Computed values

[GGA-PBEsol] Ag4CuAl5 (space group P-6m2, No. 187), +2.25% shear deformation between [11-20] and [0001]: D(E) averaged from about 0.2 eV below to about 0.2 eV above E_F = 0.261 states/eV per atom, energy difference ΔE with respect to the unstrained lattice = 1.048 meV atom⁻¹, shear component of the stress tensor = 0.927 GPa
[LDA] rock-salt PbTe (space group Fm-3m), -1% biaxial strain in the (001) plane: energy difference ΔE with respect to the unstrained lattice = 2.990 meV atom⁻¹, ⟨σ_∥⟩ (tension positive) = -1.530 GPa
[rSCAN] SnMoSe4 (space group P2/m, No. 10) (remark: doubtful: it includes the strain energy of another functional's geometry): formation energy per atom = -0.37 eV/atom
[MS2] Sn2Si3Ge5 (space group I-4m2), -2.4% uniaxial strain along [110]: computed smallest valence-to-conduction band gap at the same k-point = 0.347 eV
[MACE-MPA-0+D3(BJ) (machine-learned potential)] MgCdZnO3 (space group P3m1, No. 156): V/N = 13.4 A^3/atom
[MACE-MPA-0 (machine-learned potential)] GeSi2 (space group I-4m2, No. 119), (001) in-plane biaxial strain of +1% (remark: without LO-TO splitting): ω_max(Γ) = 388 cm⁻¹
[r²SCAN] lithium hexafluoromanganate(IV) (Li2MnF6) (space group P4_2/mnm, No. 136) (remark: doubtful: it includes the strain energy of another functional's geometry): formation energy per atom = -2.93 eV/atom
[LDA] C49 HfSi2 (space group Cmcm): V/N = 15.5 A^3/atom [measured: volume = 16.23 Å³/atom (diffraction)]
[LDA] TaWMoP3 (space group Amm2) (remark: doubtful: it includes the strain energy of another functional's geometry): formation energy per atom = -0.76 eV/atom
[GGA-PBE] willemite-II Si3N4 (space group I-43d): V/N = 9.8 A^3/atom [measured: Si3N4 (P63/m): volume = 10.39 Å³/atom (150 K, diffraction)]
[MACE-MPA-0+D3(BJ) (machine-learned potential)] GaVC2 (space group P3m1, No. 156), -1.5% [0001] uniaxial strain: energy difference ΔE with respect to the unstrained lattice = 1.487 meV atom⁻¹, applied uniaxial stress (σ > 0 for tension) = -2.712 GPa
[GGA-PBEsol] Ag4SrSe2I2 (space group P4/mmm): hole effective mass (harmonic mean over directions) = 0.420 m_e